According to r2SCAN meta-GGA, a tetragonal molybdenum oxide Mo2O3(100) slab (space group P4/mbm) has a surface energy of 0.68 J/m².
According to r2SCAN meta-GGA, the (31-1) surface of Y8C5 (space group C2/m) (remark: perhaps lowered by a distortion) has a surface energy of 1.38 J/m².
At the r2SCAN meta-GGA level, an orthorhombic yttrium rhodium germanide YRhGe2(001) slab (space group Immm) shows a work function of 2.79 eV.
According to r2SCAN meta-GGA, orthorhombic Ba-In compound BaIn2 (space group Imma) (spin-unpolarized) has an energy of formation of -0.66 eV per atom.
According to r2SCAN meta-GGA, a neutral In vacancy in ScRh4In3 (space group Im-3m) has a change of the net moment by a vacancy of 0.00 μB.
According to HSE06 hybrid DFT, monoclinic BaHf(PO4)2 (space group C2/m) has a calculated band gap of 6.91 eV.
At the r2SCAN+rVV10 level, a triclinic Sn15CH64(100) slab (space group P1) shows a surface energy of 0.09 J/m².
At the r2SCAN meta-GGA level, monoclinic zirconium iron silicide ZrFe3Si2 (space group C2/m) shows a density of 6.36 g/cm³, an energy above competing phases of 28 meV/atom, a cohesive energy of 5.29 eV/atom and a states at Fermi level of 0.40 per eV per atom.
According to r2SCANh, monoclinic silver mercury cadmium oxide AgHg12Cd11O24 (space group C2/m) has a density of 9.19 g/cm³ and an energy above competing phases of 12 meV/atom.
At the r2SCAN+rVV10 level, Cu2HgSnSe3S (space group Cm) shows a bulk modulus of 66 GPa.
According to r2SCAN meta-GGA, the O self-interstitial (O(i)) in orthorhombic In2Mo3O12 has a binding energy of one added O atom of -1.06 eV, a volume that one added O atom takes up of -35.5 Å³ and a change of the cell's net moment with one O atom added of 0.00 μB.
At the r2SCAN meta-GGA level, an orthorhombic iron nickel copper germanide FeNiCuGe2(210) slab (space group Pmma) shows a surface energy of 1.43 J/m².
At the r2SCAN meta-GGA level, a rhombohedral Bi3O3S(10-14) slab (space group R-3) shows a surface energy of 0.24 J/m².
According to r2SCAN+rVV10, CsCl-type ScRu has a volume of 16.1 Å³ per atom. Experiment gives it a volume of 16.43 Å³/atom (diffraction).
According to r2SCAN meta-GGA, rhombohedral Hf-Be-Al compound Hf2BeAl3 (space group R-3m) has a volume of 16.0 Å³ per atom.
According to r2SCAN+rVV10, orthorhombic Rb2SeS (space group Cmcm) has a net moment of 0.00 μB per atom.
At the r2SCAN meta-GGA level, monoclinic barium beryllium nitride Ba2BeN2 (space group C2/m) shows a density of 5.23 g/cm³, an energy above competing phases of 51 meV/atom and a cohesive energy of 4.33 eV/atom.
According to r2SCAN+rVV10, monoclinic manganese tin iodide MnSnI4 (space group C2/m) has a bulk modulus of 17 GPa.
According to G₀W₀@r2SCAN, before the exciton, cubic perovskite LaAlO3 has a calculated band gap by G0W0, before the exciton of 5.32 eV.
At the r2SCAN meta-GGA level, Ca5Pd2Sb (space group I4/mcm) shows a shear modulus of 19 GPa and a Young's modulus of 50 GPa.
At the r2SCAN meta-GGA level, Hf3ZrN2 (space group Pm) shows a shear modulus of 112 GPa and a Young's modulus of 281 GPa.
According to r2SCAN meta-GGA, an orthorhombic terbium nickel silicide TbNi4Si(201) slab (space group Cmmm) (spin-unpolarized) has a surface energy of 2.05 J/m².
At the HSE06 hybrid DFT level, triclinic US2O9 (space group P-1) shows a calculated band gap of 4.74 eV.
At the r2SCAN meta-GGA level, tetragonal Be2TeSe (space group I-42d) (elements: Be and Se) (remark: another defect is cheaper) shows an energy of the cheapest swap of Be and Se of 10.01 eV.
According to r2SCAN meta-GGA, monoclinic Zr-Ti-Mn compound ZrTiMn4 (space group C2/m) has a calculated band gap of 0.00 eV.
According to r2SCAN meta-GGA, tetragonal cobalt beryllium boride Co2BeB2 (space group P4/mbm) has a largest atomic moment of 0.86 μB, a magnetisation of 0.55 T, a size of the spin polarisation at Fermi level of 35 % and a lead of parallel spins over the best other order of 4 meV per magnetic atom.
According to RPA, on RPBE's structures, a tetragonal tantalum niobium germanide Ta4NbGe3(110) slab (space group I4/mcm) has an adsorption energy of CO in the RPA of -2.76 eV.
At the HSE06 hybrid DFT level, α-Si3N4 (space group P31c) shows a calculated least direct gap of 6.21 eV, a density of 3.19 g/cm³ and an energy above competing phases of -509 meV/atom. As measured, Si3N4 (P31c) has an optical gap of 5.6 eV (powder, diffuse reflectance edge) and a density of 3.2 g/cm³ (α, 300 K).
According to r2SCAN+rVV10, tetragonal magnesium cadmium selenide Mg2Cd3Se5 (space group I-4m2) has a calculated band gap of 1.78 eV.
According to r2SCAN meta-GGA, Sc3TiN4 (space group Cmmm) has a net moment of 0.00 μB per atom.
At the learned potential, on a structure that it relaxed and DFT didn't level, an orthorhombic Zr-Co-Zn compound ZrCoZn(010) slab (space group Imma) (slab: large) shows an adsorption energy of H by a learned potential, on a structure that it relaxed and DFT didn't of -0.95 eV.
According to r2SCAN+rVV10, tetragonal GeSi3 (space group P-4m2) has an energy of formation of 0.01 eV per atom.